Computed values

When NbTaAg2O6 in R3, no. 146 is calculated with optB86b-vdW, the conduction-band effective mass is 0.61 m_e.
When ordered In0.75Ga0.25P in R3m, no. 160 (ε = +3% along [0001], all other strain components zero) is calculated with DFT (PBEsol), the conduction-band effective mass is 0.04 m_e.
We ran DFT (PBE) on GaInO3 in R32, no. 155 (biaxially strained by +1.2% in the (0001) plane) and found that its conduction-band effective mass is 0.15 m_e.
When Hf2ZrSiO8 in P2 is calculated with PBE+U, the conduction-band effective mass is 0.93 m_e.
When defect chalcopyrite cadmium gallium selenide in I-4, no. 82 is calculated with DFT (PBEsol), the conduction-band effective mass is 0.13 m_e. When it is measured, the electron mass is 0.14 m_e (single crystal, 13 K, analysis of measured exciton spectra).
We ran PBE+D3(BJ) on AlGaIn2S6 in Cm, no. 8 and found that its conduction-band effective mass is 0.45 m_e.
We ran r2SCAN meta-GGA on ZrGeO4 in P21/c (remark: doubtful: the result may have an error that comes from the set-up or the analysis) and found that its conduction-band effective mass is 0.81 m_e.
We ran r2SCAN meta-GGA on TeMoO6 in P4/mbm, no. 127 (external pressure of 5 GPa) (remark: doubtful) and found that its conduction-band effective mass is 0.20 m_e.
When KCsTeCl6 in F-43m, no. 216 (biaxially strained by +4.5% in the (111) plane) is calculated with r2SCAN+D3(BJ) (remark: doubtful), the conduction-band effective mass is 0.77 m_e.
When Zn3MgSSe3 in Pm, no. 6 (biaxially strained by -1% in the (001) plane) is calculated with r2SCAN meta-GGA, the conduction-band effective mass is 0.16 m_e.
When TaSc3O7 in C2221, no. 20 (biaxially strained by +1.6% in the (010) plane) is calculated with mBJ, the conduction-band effective mass is 1.69 m_e.
When InGa2Al3Sb6 in P31m (-1.2% uniaxial strain along [0001]) is calculated with DFT (PBE) (remark: doubtful: the gap is so narrow that the bands may be inverted), the conduction-band effective mass is 0.04 m_e.
When Mo3WSe4Te4 in Imm2, no. 44 (biaxially strained by +0.75% in the (010) plane) is calculated with DFT (PBE), the conduction-band effective mass is 0.60 m_e.
We ran DFT (PBEsol) on VLiK2S4 in Fddd, no. 70 (+2% biaxial strain in (001), no Poisson relaxation) and found that its conduction-band effective mass is 1.66 m_e.
When ZnSiS3 in Cc (+1.5% uniaxial strain along [001]) is calculated with DFT (PBE), the conduction-band effective mass is 0.65 m_e.
When ordered WS0.5Se1.5 in C2/m, no. 12 (+3% [010]/[100] shear strain) is calculated with rev-vdW-DF2 (remark: doubtful), the conduction-band effective mass is 0.50 m_e.
We ran DFT-LDA on BiAuTe2O8 in P2, no. 3 (remark: doubtful) and found that its conduction-band effective mass is 0.71 m_e.
We ran TPSS on InScO3 in R3c, no. 161 (biaxially strained by +0.75% in the (10-10) plane) and found that its conduction-band effective mass is 0.38 m_e.
When Mo3WS5Se3 in Cm, no. 8 (biaxially strained by +2.4% in the (100) plane) is calculated with DFT (PBE), the conduction-band effective mass is 0.56 m_e.
We ran GFN1-xTB (tight binding) on an atomically thin sheet of ordered Mo0.25W0.75S2 and found that its conduction-band effective mass is 0.46 m_e.
When AlB3N4 in Imm2, no. 44 is calculated with PBE+D3(BJ), the conduction-band effective mass is 0.66 m_e.
We ran revPBE on ordered Ge0.25Si0.75O2 in P3, no. 143 and found that its conduction-band effective mass is 0.64 m_e.
We ran GFN1-xTB (tight binding) on ordered Ge0.2Si0.8 in C2/m, no. 12 (ε = +3% along [010], all other strain components zero) and found that its conduction-band effective mass is 0.39 m_e.
When Ba3HfTi2O9 in Pmm2 is calculated with DFT (PBE), the conduction-band effective mass is 0.82 m_e.